First-principles data

Crystal  Space group  System  Theory  Remark  Result  expt.
ordered WSe0.5Te1.5  P-3m1  neutral W on the Te site (site 1 of 3), calculated in a cell of 48 atoms  HSE  doubtful  net spin magnetic moment per cell 0.500 Bohr magnetons; highest spin moment of any atom 0.203 Bohr magnetons  -
Mg2B  C2/m  (010)-oriented surface, 9.4 Å thin film  HSE12s  -  E_vac − EF 3.76 eV  -
AgCu3Ni2Sn2  R-3m  -  HSE  doubtful: it includes the strain energy of another functional's geometry  formation enthalpy -0.07 eV/atom  -
ordered CdS0.75Te0.25  Pm  substitutional Tl impurity at the Cd site (site 2 of 4), 1 of 16 replaced  SOGGA11  -  net spin magnetic moment per cell 0.926 Bohr magnetons; highest spin moment of any atom 0.212 Bohr magnetons  -
PtSe  P42/m  neutral Ne at an interstitial site, supercell of 32 atoms, under selenium-rich conditions  GGA-PBEsol  -  formation enthalpy 2.79 eV  -
In6ZnGeN8  Pm  neutral In vacancy (site 6 of 6), calculated in a cell of 32 atoms  r²SCAN  -  net spin magnetic moment per cell 3 Bohr magnetons; highest spin moment of any atom 0.656 Bohr magnetons  -
CuGeNO  Pmc21  (010) surface, 13.5 Å film  TASK  -  valence band maximum below the vacuum level 5.24 eV  -
chalcopyrite CdSiAs2  -  substitutional Te impurity at the Cd site, 1 of 8 replaced  GGA-PBEsol  -  substitution energy E_sub 1.84 eV  -
NbFeBa2O6  Fm-3m  -  BLYP  not the ground state  highest spin moment of any atom 3.812 Bohr magnetons  -
AgPtMo6  Pm-3  neutral Ag on the Pt site, calculated in a cell of 32 atoms  WC  -  average DOS within approximately ±0.4 eV of the Fermi level 0.897 states/eV per atom  -
NiFe2Hf3  P4/mmm  neutral Hf vacancy (next to 8 Fe), calculated in a cell of 24 atoms  GGA-PBEsol  -  average DOS within approximately ±0.4 eV of the Fermi level 0.742 states/eV per atom  -
Zn3CdSe2Te2  P3m1  -  GGA-PBEsol  without LO-TO splitting  maximum zone-center phonon frequency (no LO-TO splitting) 222 1/cm  -
Co2FeSi  Fm-3m  Ag substituting for Fe, 1 in 8  HISS  -  average DOS within approximately ±0.4 eV of the Fermi level 0.205 states/eV per atom; spin polarization P close to the Fermi level 4.90 %; net spin magnetic moment per cell 42.75 Bohr magnetons; highest spin moment of any atom 3.328 Bohr magnetons  -
AuKCl2  C2/m  (100)-oriented surface, 8.1 Å thin film  r²SCAN  -  E_surf 0.08 J/m2  -
Au2Nb5  I4/mmm  neutral Nb on the Au site, supercell of 35 atoms, under gold-rich conditions  GGA-PBEsol  -  formation enthalpy 0.91 eV  -
SnCdO3  Pnma  substitutional Se impurity at the O site (3-fold site), 4.17% Se-doped  GGA-PBEsol  -  calculated largest gap near EF 0.245 eV; calculated highest occupied to lowest unoccupied eigenvalue gap 0.245 eV  undoped SnCdO3 (Pnma): band gap = 3.0 eV (powder)